Computed values

SnHfSiO6 (space group P2), +2% biaxial strain in the (001) plane by DFT (PBE) => longest Hf–neighbour distance in the first coordination sphere 1.946 Å, lattice strain perpendicular to the (001) planes -2.365 %
ordered AlP0.5As0.5 (space group R3m) by SevenNet-l3i5+D3(BJ) (machine-learned potential) => elastic constant C44 30.49 GPa
TaBiSn2O6 (space group Fm-3m) by DFT (PBEsol) => min. optical phonon freq. at Γ (imag. as negative) -232.7 cm-1
Zr2BiNaO6 (space group R3), (10-10) in-plane biaxial strain of -2% by DFT (PBEsol) => min. optical phonon freq. at Γ (imag. as negative) 118.0 cm-1, mean clamped-ion dielectric constant 5.360, directionally averaged long-wavelength refractive index 2.315
Al2Zn3Ge3N8 (space group Cmm2) by PET-OMAD-S (machine-learned potential) => K0 169 GPa
InGaP2 (space group P3m1), -1.6% biaxial strain in the (0001) plane by PW91 => mean atomic volume 23.4 Å³ per atom
Fe2S2Se, sheet by HSE06 hybrid DFT (remark: not the ground state) => calculated energy band gap 0.00 eV
TaBiBa2O6 (space group Pmm2), (001) in-plane biaxial strain of +4.5% by HSE06@PBE => calculated lowest direct band-gap energy E_dir 2.937 eV; vs experiment: TaBiBa2O6 (R-3): band gap = 3.2 eV (film, 40 nm, optical absorption)
W3GaN (space group Pm-3m) by revPBE => density of states within about 0.2 eV of the Fermi energy 0.480 states/eV per atom
AlBN2 (space group Amm2) by HSE03 => calculated lowest direct band-gap energy E_dir 3.750 eV
PtPdSe4O10 (space group P-1) by DFT-LDA => calculated energy band gap 0.41 eV
BiWI (space group P-6m2) by MACE-MPA-0 (machine-learned potential) (remark: doubtful: it includes the strain energy of another functional's geometry) => formation enthalpy 0.58 eV atom⁻¹
2H-zinc(II) sulfide, +1% strain applied along the [0001] axis by DFT (PBEsol) => calculated energy band gap 2.10 eV; vs experiment: unstrained ZnS (2H, P63mc): band gap = 3.91 eV (2 K, gap at Gamma)
orthorhombic iron disulphide, (001) in-plane biaxial strain of +3% by GW (G₀W₀@PBEsol) (remark: doubtful: the step to a band edge, which was taken from another method's bands, may not hold here) => calculated lowest direct band-gap energy E_dir 1.008 eV
GaGe2SbS5 (space group P3m1) by DFT (PBEsol) (remark: doubtful: it includes the strain energy of another functional's geometry) => formation enthalpy -0.34 eV atom⁻¹
Bi3Mn4As (space group P-6m2), at the lattice parameters of Mn4Sb3As by revTPSS => net magnetization 1.64 μ_B/atom